Calculated properties

Formula  Symmetry  Case  experiment  Method  Remark  Volume [Å³ per atom]
hcp Co  -  -  volume = 11.08 Å³/atom (diffraction)  revPBE  -  11.1
CaMn2As2  P-3m1, no. 164  biaxial ε∥ = +2%, (0001) plane  -  DFT (PBE)  -  21.5
chalcopyrite MgSiAs2  I-42d, no. 122  -  -  PET-OMat-S+D3(BJ) (machine-learned potential)  -  23.2
Mo5Si3  P63/mcm  -  Mo5Si3 (I4/mcm): volume = 14.17 Å³/atom (diffraction)  DFT (PBE)  -  14.6
HfZrO4  Pmmn  +3% uniaxial strain along [010]  -  DFT (r2SCAN)  -  11.2
Ru3NiSi4  Pm, no. 6  biaxial ε∥ = -3.6%, (100) plane  -  DFT (PBEsol)  -  12.4
wurtzite ZnSe  P63mc  -3% biaxial strain in the (0001) plane  unstrained ZnSe (P63mc): volume = 22.39 Å³/atom (diffraction)  Stillinger-Weber (force field)  -  22.0
ordered Hf0.4Zr0.6N  R-3m, no. 166  -  -  DFT (PBE)  -  11.9
CuAu-ordered Al0.5Ga0.5As  -  -  -  DFT (PBEsol)  -  22.8
rock-salt LiCl  Fm-3m  -  volume = 17.00 Å³/atom (diffraction)  DFT (r2SCAN)  -  16.7
ordered SrHf0.5Ti0.5O3  P4/mmm, no. 123  [100] axis strained uniaxially by -1%  -  DFT (PBEsol)  -  12.8
CuSbS2  R-3m, no. 166  -  CuSbS2 (Pnma): volume = 20.70 Å³/atom (diffraction)  SevenNet-0 (machine-learned potential)  -  19.1
BaAg2As2  I4/mmm, no. 139  [100] axis strained uniaxially by +1.5%  unstrained BaAg2As2 (I4/mmm): volume = 23.02 Å³/atom (295 K, diffraction)  DFT (PBEsol)  -  22.8
GeSn2ZnO4  P4/nmm, no. 129  -  -  r2SCAN+rVV10  -  15.0
SmLaRh2Pt2  Imm2  -1.5% biaxial strain in the (001) plane  -  DFT (PBEsol)  -  18.2
Cs2BaPbCl6  P4/mmm, no. 123  pressure: 2 GPa  -  MACE-MPA-0 (machine-learned potential)  -  37.9
Na2Cu2TeO6  C2/m, no. 12  [001] axis strained uniaxially by +0.5%  unstrained Na2Cu2TeO6 (C2/m): volume = 12.23 Å³/atom (200 K, diffraction)  DFT (PBEsol)  -  12.5
MnTe  Fm-3m, no. 225  -  MnTe (P63/mmc): volume = 25.70 Å³/atom (300 K, diffraction)  SevenNet-0 (machine-learned potential)  -  23.9
Au3CuSn4  P2/m  -2.4% biaxial strain in the (010) plane  -  DFT (PBE)  -  22.3
ScCd2  Fd-3m  -  -  PET-MAD-S 1.6 (machine-learned potential)  -  21.9
In3P2As  P3m1, no. 156  -  -  DFT (PBEsol)  -  26.3
ordered Sn0.25Ge0.75O2  C2/m, no. 12  [001] axis strained uniaxially by +0.5%  -  DFT (LDA)  doubtful: the cell may not be fully relaxed  9.8
CoFe  Cmm2  +4.5% biaxial strain in the (010) plane  unstrained CoFe (Pm-3m): volume = 11.66 Å³/atom (diffraction)  DFT (PBEsol)  -  11.4
Ba3ZrTi2O9  Cmm2, no. 35  biaxial ε∥ = -0.8%, (100) plane  -  DFT (PBEsol)  -  13.2